| Formula | Space group | System | Theory | Remark | Result | observed |
|---|---|---|---|---|---|---|
| O₆Sn₃W | C2/c | - | derived from a search for surface states (r²SCAN) | - | semilocal E_g(surface)/E_g(bulk) 100 % | - |
| BiO₁₆Sn₇ | Immm | - | r²SCANh | - | magnetic moment 0.00 μ_B/atom | - |
| Li2MoO4 | R-3 | - | r2SCAN | - | volume per atom 13.4 Å^3/atom | volume = 13.49 Å³/atom (150 K, diffraction) |
| YPd2Ga | Pnma | - | r2SCAN | - | crystal elongation from the Wulff construction 1.04; flatness of the crystal's equilibrium form 1.05; area fraction of the dominant facet family in the Wulff shape 22 %; mean specific surface energy of the Wulff polyhedron 1.346 J/m^2; 5 nm particle formation energy -0.731 eV/atom; equilibrium crystal shape (ECS) sphericity Ψ 0.97 | - |
| HfRhSi | Pnma | neutral Hf vacancy, Hf-rich | r2SCAN | - | defect formation enthalpy ΔH_f 3.76 eV | - |
| HoO(NO3) | Aem2 | - | optB86b-vdW | 4f moments left out | magnetic moment 0.00 μ_B/atom | - |
| CoNi₇ | Fm3̄m | - | r2SCAN | - | volume per atom 10.6 Å^3/atom | - |
| Gd3CdO | Pm-3m | - | r2SCAN | - | crystal elongation from the Wulff construction 1; flatness of the crystal's equilibrium form 1; mean specific surface energy of the Wulff polyhedron 1.015 J/m^2; 5 nm particle formation energy -1.191 eV/atom; equilibrium crystal shape (ECS) sphericity Ψ 0.96 | - |
| (010)-oriented AsCuGeTe surface | Pmn2₁ | - | RPBE | on (010), C next to Cu, O to Te | dissociative adsorption barrier of gas-phase CO₂ (RPBE) 2.823 eV; RPBE transition-state energy for CO₂ dissociation 2.82 eV; RPBE dissociative adsorption energy of CO₂ (adjacent fragments) 2.57 eV | - |
| Ba6SrZr(BO3)6 | R-3 | (11-20) surface | r²SCAN+rVV10 | about 1.2 eV more on a face of like energy | depth of the conduction band minimum below the vacuum level in semilocal DFT -0.77 eV; semilocal IP 3.94 eV | - |
| MgZnO2 | Pna21 | - | a search for surface states (r²SCAN) | may differ on a face or cut of like energy | calculated combined extension of occupied and unoccupied surface states into the gap 0.43 eV; calculated energy by which filled surface states extend into the bandgap 0.43 eV; calculated energy depth to which empty surface states extend into the bandgap 0.00 eV | - |
| (100)-oriented pyrite N₂Pt surface | - | - | r2SCAN | - | surface energy 2.39 J/m^2 | - |
| Mg₂NiSc | Cmcm | - | r2SCAN | - | surface energy for the energetically favored orientation and termination 0.75 J/m^2; work function of the most stable termination of the lowest-energy surface 3.46 eV | - |
| Ba₁₆Se₃₂Ti₇Zr | Cm | - | HSEsol | - | calculated band-gap energy 2.72 eV | - |
| Cu₂In₂SSe₃ | C2 | - | r2SCAN | - | magnetic moment 0.00 μ_B/atom | - |
| BaLa2Te4 | Pnma | (001) surface | r2SCAN | - | surface energy 0.37 J/m^2 | - |
| NTiZr₂ | Immm | - | r2SCAN | −3.09 eV on another face | energy of fluorine adsorption with the regularized-restored SCAN (r²SCAN) functional -2.742 eV | - |
| CdCuGaS₃ | Cm | - | r2SCAN | - | ion-clamped dielectric constant (r²SCAN) 7.16 | - |
| BCuS₂ | I4̄2d | - | a search for surface states (r²SCAN+rVV10) | - | calculated energy depth to which empty surface states extend into the bandgap 0.40 eV; calculated energy by which filled surface states extend into the bandgap 0.00 eV; calculated combined extension of occupied and unoccupied surface states into the gap 0.40 eV | - |
| (110)-oriented InS surface | Pnnm | - | r2SCAN | perhaps lowered by a distortion | surface energy 0.48 J/m^2 | - |
| Ga₈N₃OTi₁₂ | R32 | treated as non-magnetic | r2SCAN | - | volume per atom 13.3 Å^3/atom | - |
| Ag₂AlPd₂ | I4/mmm | - | PBEsol | - | bulk modulus 148 GPa | - |
| (110)-oriented Cu₂InMg₆ surface | Immm | - | r2SCAN | - | surface energy 0.82 J/m^2 | - |
| (010)-oriented Hf₅N₆Zr surface | C2/m | - | r2SCAN | - | surface energy 1.63 J/m^2 | - |